DFT results

Calculations on Fe9Co5Ni2 [#123] (uniaxial [100] strain of -1.2%) with PET-OMat-S (machine-learned potential) yield an energy relative to the unstrained cell of 0.427 meV/atom and a uniaxial stress, positive in tension of -0.964 GPa. Calculations on ZrMoN2 [P-6m2] with DFT-PBEsol yield a lattice constant a of 2.937 Å, a lattice constant c of 5.811 Å, a density of 8.235 g/cm³, a mean distance to the nearest neighbour of 2.190 Å, a shortest distance from Mo to its first shell of neighbours of 2.145 Å and a longest distance from Mo to its first shell of neighbours of 2.145 Å. Calculations on Pt (pressurized to 1.5 GPa) with DFT-PBEsol yield a volume of 15 Å³ per atom. In the lab, Pt (Fm-3m) at ambient pressure shows a volume of 15.09 Å³/atom (diffraction). Calculations on simple cubic Sb with DFT (LDA) yield a mean Fermi velocity of 15.84 10⁵ m/s. With DFT-PBE, we obtain for B2 MgLa (under biaxial strain of -3% in the (001) plane) a density of states within about 0.2 eV of the Fermi level of 1.058 states/eV per atom, a mean Fermi velocity of 3.586 10⁵ m/s, an energy relative to the unstrained cell of 7.904 meV/atom and a mean in-plane stress, positive in tension of -1.295 GPa. With MACE-MPA-0 (machine-learned potential), we obtain for Al3Ta3N8 [Pm] (-0.75% biaxial strain in the (001) plane) a volume of 13 Å³ per atom. Calculations on WMo3 [P2/m] (-1.2% uniaxial strain along [001]) with DFT-r2SCAN yield a lattice constant a of 2.746 Å, a lattice constant b of 4.488 Å, a lattice constant c of 5.171 Å, a density of 12.48 g/cm³, a mean distance to the nearest neighbour of 2.706 Å and a shortest distance from W to its first shell of neighbours of 2.708 Å. With DFT-PBEsol, we obtain for Sc2AlBN4 [#8] (remark: doubtful) a hole mass (harmonic mean over directions) of 0.908 m_e. Calculations on fluorite-type SrCl2 [#225] with DFT-PBEsol yield a density of 3.184 g/cm³, a mean distance to the nearest neighbour of 2.994 Å, a lattice constant a of 6.915 Å and a mean distance from the Sr site to its 8 nearest neighbours of 2.994 Å. In the lab, it shows a density of 3.052 g/cm³ (fluorite, 300 K, X-ray density) and a = 6.98 Å (C1 (fluorite or antifluorite type)). Calculations on cuprite-type Ag2O [Pn-3m] with HSE06@PBE yield a calculated band gap of 1.2 eV. Experiment gives Ag2O (Pn-3m) a band gap of 1.46 eV. With DFT-PBE, we obtain for HfWO5 [Pmn21] (+2% biaxial strain in the (100) plane) a hole mass (harmonic mean over directions) of 1.537 m_e, an energy relative to the unstrained cell of 10.03 meV/atom and a mean in-plane stress, positive in tension of 5.582 GPa. Calculations on CaZnO2 [#156] (under biaxial strain of -4.5% in the (11-20) plane) with DFT (LDA) yield a lattice constant a of 3.407 Å, a lattice constant c of 5.133 Å, a density of 4.203 g/cm³, a mean distance to the nearest neighbour of 1.986 Å, a shortest distance from Zn to its first shell of neighbours of 1.910 Å and a longest distance from Zn to its first shell of neighbours of 2.086 Å. With PET-MAD-S 1.6+D3(BJ) (machine-learned potential), we obtain for AgHF2 [R-3m] a lowest optical phonon at the zone centre (negative if imaginary) of 109.7 cm⁻¹. Calculations on GaS [#166] (under biaxial strain of -1.2% in the (0001) plane) with PBE+D3(BJ) yield a hole mass (harmonic mean over directions) of 0.400 m_e, an energy relative to the unstrained cell of 2.884 meV/atom and a mean in-plane stress, positive in tension of -1.638 GPa. Calculations on Nb2CN [#164] (P-3m1 ordering, 8% unlike pairs) with WC yield a density of states within about 0.4 eV of the Fermi level of 0.391 states/eV per atom. With DFT-PBE, we obtain for CaWO4 [#88] (pressurized to 6 GPa) a volume of 13 Å³ per atom. Experimentally, CaWO4 (I41/a) at ambient pressure has a volume of 13.02 Å³/atom (298 K, diffraction).